zinc blende BP, (110) surface plane, d$_{slab}$ = 16.1 Å / DFT (PBE) / electron affinity 5.10 eV
rock salt CdS in #225 / r2SCAN meta-GGA / calculated E$_{gap}$ 0.73 eV [measured: CdS (P63mc): band gap 2.42 eV]
GeBiGaSe4, sheet / optB88-vdW (remark: doubtful: it includes the strain energy of another functional's geometry) / formation energy -0.31 eV per atom
Mn$_{3}$Ge in #194, (0001) surface plane, d$_{slab}$ = 4.1 Å / DFT (PBEsol) / surface energy 2.01 J/m²